Computed values

Task: estimate the r²SCAN result for Ta3Cu5 (space group P4/mmm) (+2.4% biaxial strain in the (001) plane).
Answer: lattice constant a 2.834 Å, lattice constant c 14.05 Å, density 12.67 g/cm³, mean distance to the nearest neighbour 2.603 Å, shortest distance from Ta to its first shell of neighbours 2.728 Å and longest distance from Ta to its first shell of neighbours 2.834 Å

Q: What does r2SCANh give for In3Al3Sb2As4 (space group P3m1)?
A: The theoretical band gap is 0.98 eV.

Q: What does PBEsol give for AlRh7 (space group Fm-3m, No. 225) ((001) plane strained biaxially by -0.75%)?
A: The density of states within about 0.2 eV of the Fermi level is 0.948 states/eV per atom, the energy relative to the unstrained cell is 2.164 meV/atom and the mean in-plane stress, positive in tension is -3.284 GPa.

Q: What does TM give for ZrMgTe2 (space group P63/mmc, No. 194) (pressurized to 2 GPa)?
A: The theoretical smallest direct gap is 0.678 eV.

Task: estimate the PBEsol result for BaPd2S4 (space group P21/m) (-0.8% biaxial strain in the (001) plane).
Answer: theoretical band gap 0.84 eV

Task: estimate the r²SCAN result for PdSe (space group P63mc).
Answer: density of states within about 0.2 eV of the Fermi level 0.829 states/eV per atom and mean Fermi velocity 4.801 10⁵ m/s

Q: What does PBEsol give for InCuMg2Se4 (space group P1, No. 1) (P1 site ordering, fraction of unlike pairs = 54%)?
A: The energy relative to the Cm order with 46% unlike pairs is 14.09 meV/atom.

Task: estimate the PBEsol result for Zn5Ag (space group Cmmm, No. 65) (-1.5% [010] uniaxial strain).
Answer: volume 14.3 Å³ per atom

Q: What does r²SCAN give for Pd5Si2 (space group C2/c, No. 15)?
A: The volume is 14.7 Å³ per atom.

Task: estimate the r²SCAN result for CrMgRbCsH6 (space group P3m1, No. 156) (AFM, alternating (10-11) planes).
Answer: volume 16.8 Å³ per atom

Q: What does LAK give for SiNiGe (space group Pnma, No. 62)?
A: The density of states within about 0.4 eV of the Fermi level is 0.312 states/eV per atom.

Task: estimate the GW (G₀W₀@PBE) result for In3AuZr2 (space group R-3m, No. 166).
Answer: theoretical band gap 0.00 eV

Q: What does HSE06@PBE give for In5GaP6 (space group P3m1) (+2% biaxial strain in the (0001) plane)?
A: The theoretical smallest direct gap is 0.975 eV.

Q: What does r²SCAN give for RbCN (space group Pmmn)?
A: The volume is 26.3 Å³ per atom.

Task: estimate the HLE16 result for Ge6H14O5 (space group C2) (at 3 GPa).
Answer: mean electron effective mass 1.03 electron masses

Task: estimate the PBEsol result for Al6NiRh3 (space group Amm2, No. 38).
Answer: density of states within about 0.2 eV of the Fermi level 0.447 states/eV per atom

Q: What does r²SCAN give for Zn7Pt (space group Fm-3m, No. 225)?
A: The theoretical band gap is 0.00 eV.

Task: estimate the TM result for C6H6N2O4S (space group Cc, No. 9) (pressurized to 3 GPa).
Answer: theoretical smallest direct gap 2.664 eV

Task: estimate the r²SCAN result for Sn2YLaSb2O12 (space group P31m, No. 157) ((0001) plane strained biaxially by +1.5%).
Answer: strain normal to the (0001) plane -1.765 %

Q: What does OFR2 give for Ag2Ir2Ca3SrN2 (space group Pmma, No. 51) (remark: doubtful: it includes the strain energy of another functional's geometry)?
A: The formation energy is -0.59 eV per atom.

Task: estimate the HSE06 result for CaSb2RuO6 (space group R3, No. 146) (-1.5% [0001] uniaxial strain) (remark: doubtful).
Answer: energy relative to the unstrained cell 0.873 meV/atom and uniaxial stress, positive in tension -1.074 GPa

Q: What does r²SCAN give for Ni12NbZrSb2 (space group I4/mmm, No. 139)?
A: The volume is 12.5 Å³ per atom.

Task: estimate the HSE06+D3(BJ) result for α-divanadium pentoxide.
Answer: theoretical band gap 3.55 eV
As measured, it has a band gap of 2.35 eV.

Task: estimate the MACE-MPA-0 (machine-learned potential) result for IrRu2O6 (space group P-3m1, No. 164) ((0001) plane strained biaxially by -0.8%).
Answer: volume 9.7 Å³ per atom

Q: What does PBEsol give for diindium selenide (space group Fmm2, No. 42) (pressurized to 6 GPa)?
A: The theoretical band gap is 0.00 eV.

Task: estimate the r²SCAN result for CaBPO5 (space group P3121).
Answer: lattice constant a 6.626 Å, lattice constant c 6.727 Å, density 3.153 g/cm³ and mean distance to the nearest neighbour 1.589 Å
In experiments on it, a = 6.68, c = 6.612 Å (Rietveld refinement of powder X-ray data) and the density is 3.15 g/cm³ (trigonal, X-ray density).

Task: estimate the rVV10 result for C12H32N2Se9 (space group C2, No. 5).
Answer: density 2.166 g/cm³, mean distance to the nearest neighbour 1.246 Å, lattice constant a 13.73 Å, lattice constant b 8.104 Å, lattice constant c 13.07 Å and β of the conventional cell 105.3 °

Q: What does r2SCAN+D3(BJ) give for elemental selenium (space group C2/c, No. 15) ((001) plane strained biaxially by -0.5%)?
A: The mean electron effective mass is 0.77 electron masses.

Task: estimate the HSE06 result for BiRh3Mn2 (space group P-3m1, No. 164).
Answer: theoretical band gap 0.00 eV

Task: estimate the HSE06 result for Co7Nb6 μ phase.
Answer: volume 14.4 Å³ per atom

Q: What does rVV10 give for C20H16Cl4Cu4As4 (space group P-1, No. 2) (remark: doubtful: two programs disagree under rVV10)?
A: The hole mass (harmonic mean over directions) is 7.654 m_e.

Q: What does SevenNet-l3i5 (machine-learned potential) give for PdRhCoY4 (space group P2/m, No. 10)?
A: The lowest optical phonon at the zone centre (negative if imaginary) is 48.59 cm⁻¹.